GLLB-SC gives PbSrTi2O6 [P4mm] (-3% uniaxial strain along [110]) a calculated band gap of 3.52 eV. Measurements on Pb0.5Sr0.5TiO3 (alloy) find an optical gap of 3.55 eV (film).

PBEsol gives baddeleyite-type NbNO [P21/c] (+3% biaxial strain in the (001) plane) a largest Nb–ligand distance in the first coordination shell of 2.237 angstrom and a perpendicular strain ε⊥ along the (001) normal of -2.158 %.

GW (G0W0 from PBE) predicts that C5Si [P3m1] has a calculated band gap of 2.38 eV.

SevenNet-0 (machine-learned potential) gives Au2PtSn [Fm-3m] a V/N of 18.9 Å³ per atom.

PBEsol predicts that HgPbPt10Si2 [Pmmm] has a largest Pt–ligand distance in the first coordination shell of 2.928 angstrom.

LDA (VWN)+SOC gives purple plague (AuAl2) [Fm-3m] a calculated band gap of 0.00 eV. Measurements on it find a band gap of 0 eV (a metal, no gap).

PBE predicts that AuCu5Sn6 [C2/m] (ε = +1.5% along [100], all other strain components zero) has a near-Fermi-level density of states (DOS, window half-width ≈ 0.4 eV) of 0.365 states/eV per atom, a strain energy per atom of 1.745 meV/atom and a uniaxial stress (tension positive) of 1.658 GPa.

optB88-vdW predicts that Hf3Ni2Si3 [Cmcm] (+1% biaxial strain in the (001) plane) has a calculated band gap of 0.00 eV.

r2SCAN predicts that Ni3Cu3Sn2 [R3m] has a lattice parameter a of 4.210 angstrom, a lattice parameter c of 20.73 angstrom, a theoretical density of 9.456 g cm⁻³, a mean nearest-neighbour distance of 2.556 angstrom, a minimum first-shell distance around Cu of 2.539 angstrom and a largest Cu–ligand distance in the first coordination shell of 3.008 angstrom.

PET-OMat-S (machine-learned potential) gives ordered Zr0.5Ti0.5Si0.5Ge0.5 [Pmmm] a G_VRH of 28.93 GPa, a Young's modulus E in the Hill approximation of 79.96 GPa, a Poisson's ratio (Voigt–Reuss–Hill average) of 0.382, a speed of sound (longitudinal, polycrystalline) of 5.113 km s⁻¹, a polycrystalline transverse sound velocity of 2.236 km s⁻¹ and a Debye temperature derived from elastic moduli of 291.2 K.

MACE-MPA-0 (machine-learned potential) predicts that Ba2InNd [Fm-3m] (remark: without LO-TO splitting) has a highest phonon wavenumber at q = 0 (without LO–TO splitting) of 69 cm^-1.

EAM (force field) gives hexagonal close-packed magnesium (+1.5% uniaxial deformation along [11-20]) a V/N of 22.9 Å³ per atom. As measured, unstrained Mg (P63/mmc) has a volume of 23.24 Å³/atom (diffraction).

PET-OMat-S (machine-learned potential) gives CuPt-type In0.5Ga0.5As ((0001) biaxial strain, ε = +3.6%) a lowest Γ-point phonon frequency excluding acoustic modes (imaginary reported as negative) of 45.67 cm^-1.

GFN1-xTB (tight binding) predicts that rocksalt gallium arsenide has a V/N of 19.6 Å³ per atom. Experiment gives GaAs (F-43m) a volume of 22.59 Å³/atom (diffraction).

PBEsol gives NbN [P63mc] a lattice parameter a of 3.155 angstrom, a lattice parameter c of 5.968 angstrom, a theoretical density of 6.901 g cm⁻³, a mean nearest-neighbour distance of 1.970 angstrom and a min. NN distance for Nb of 1.970 angstrom. In the lab, NbN (NaCl type, Fm-3m) shows a density of 8.4 g/cm³.

RPBE predicts that Hf4CrN5 [I4/m] has a net magnetic moment μ of 0.22 Bohr magnetons per atom.